Calculated properties

* BaSrScTaO6 (P4/nmm): GGA-PBEsol formation energy per atom -3.29 eV atom⁻¹
* Ba3GeO4 (Pm-3m): GGA-PBEsol K_0 84 GPa
* 1T-MoTe2 (P-3m1): rev-vdW-DF2 average DOS within approximately ±0.2 eV of the Fermi level 0.383 states/eV per atom, mean Fermi speed 3.292 10⁵ m/s, ΔE (vs. P21/m phase) 158.6 meV/atom
* PbSi3C2Ge2 (P3m1): PET-MAD-S 1.6 (machine-learned potential) volume 16.6 Å³/atom
* InBSF4 (F-43m): GGA-PBEsol volume 12.5 Å³/atom
* ordered Ta0.5Nb0.5As0.5P0.5 (Imm2), biaxially strained by -3.6% in the (010) plane, cell otherwise fixed: PW91 average DOS within approximately ±0.2 eV of the Fermi level 0.137 states/eV per atom
* MnNi3Al2 (I4/mmm), I4/mmm ordered phase, 56% dissimilar pairs: LAK (remark: doubtful: it includes the strain energy of another functional's geometry) formation energy per atom -0.48 eV atom⁻¹
* ScGeSbS4 (Cmme): SCAN (remark: doubtful: the gap is so narrow that the bands may be crossed or inverted) computed lowest direct band-gap energy E_dir 0.041 eV
* Sn5Ge6Si3 (R3m), -1% biaxial strain in the (0001) plane: GGA-PBEsol ε_zz (z normal to the (0001) plane) 0.449 %
* Pb2SnTiO6 (Fm-3m): GGA-PBE formation energy per atom -1.83 eV atom⁻¹
* ordered Mg0.25Cd0.5Zn0.25Te (P3m1): SevenNet-l3i5 (machine-learned potential) softest optical mode frequency at q = 0 (negative if unstable) 24.29 1/cm
* BaAgAs (P6_3/mmc), +1.5% strain applied along the [0001] axis: TPSS computed band gap E_g 0.00 eV
* La4FeRu3Si4 (I-42m): GGA-PBEsol volume 20.4 Å³/atom
* beta-Ta2N: DFT-LDA volume 12.8 Å³/atom
* AgTl2CoF6 (C2/m): r²SCAN computed E_g sampled on the k-grid (possibly larger than the full-zone gap, set to 0 when less than 0.1 eV) 0.00 eV
* Ge2Sc2Te5 (P3m1): rev-vdW-DF2 formation energy per atom -0.69 eV atom⁻¹
* LaBiFe2O6 (R3), -1.6% biaxial strain in the (0001) plane: GGA-PBEsol net spin moment 0.60 μB per atom
* ordered Ta0.5Nb0.5N (P-6m2): DFT-LDA (remark: doubtful: it includes the strain energy of another functional's geometry) formation energy per atom -1.83 eV atom⁻¹
* GaB5N3P3 (P3m1): DFT-LDA volume 10.7 Å³/atom
* VO2 (P4_2nm): revPBE (remark: not the ground state) net spin moment 0.00 μB per atom
* NaVS2 (R3m): GGA-PBEsol volume 17.7 Å³/atom; vs experimental value: volume = 16.98 Å³/atom (diffraction)
* WSe3 (P4/ncc): DFT-LDA (remark: doubtful: it includes the strain energy of another functional's geometry) formation energy per atom -0.04 eV atom⁻¹
* ordered AlSe0.5S0.5, freestanding sheet: r²SCAN ionisation energy 6.18 eV
* ordered W0.6Mo0.4Si2 (Fmmm), +1.5% strain applied along the [100] axis: GGA-PBEsol average DOS within approximately ±0.4 eV of the Fermi level 0.122 states/eV per atom, energy relative to the unstrained structure 4.072 meV/atom, longitudinal stress in uniaxial tension (+) or compression (−) 6.606 GPa
* Pb2ScNbO6 (P4/mmm): GGA-PBE computed lowest direct band-gap energy E_dir 1.475 eV; vs experimental value: Pb2ScNbO6 (alloy, Pm-3m): band gap = 3.2 eV (optical absorption edge)
* Ga2AlAs3 (Imm2), +1.6% strain applied along the [010] axis: GLLB-SC hole conductivity effective mass (directional harmonic mean) 0.146 m0
* Ag4TeO5 (P-1), (010) plane strained biaxially by +2%: GGA-PBEsol computed band gap E_g 0.00 eV
* ordered In0.5Ga0.5P (Cm), +0.75% strain applied along the [100] axis: PET-OMat-S (machine-learned potential) energy relative to the unstrained structure 0.456 meV/atom, longitudinal stress in uniaxial tension (+) or compression (−) 0.791 GPa
* Ca3AsSb (Pmm2), (001) plane strained biaxially by +2%: vdW-DF-cx volume 36.4 Å³/atom
* ordered SnS0.5Se0.5, freestanding sheet, uniaxial Δa/a_0 = +1.2%, with a the shortest lattice vector: GGA-PBE (remark: doubtful) CBM depth below vacuum 3.45 eV
* HfO2 (P42/nmc), +1.5% biaxial strain in the (001) plane, other dimensions held: HSE06@PBE computed band gap E_g 6.34 eV; vs experimental value: unstrained HfO2 (phase not stated): band gap = 5.55 eV
* ordered InP0.25Sb0.75 (Pmm2): GGA-PBE K_0 41 GPa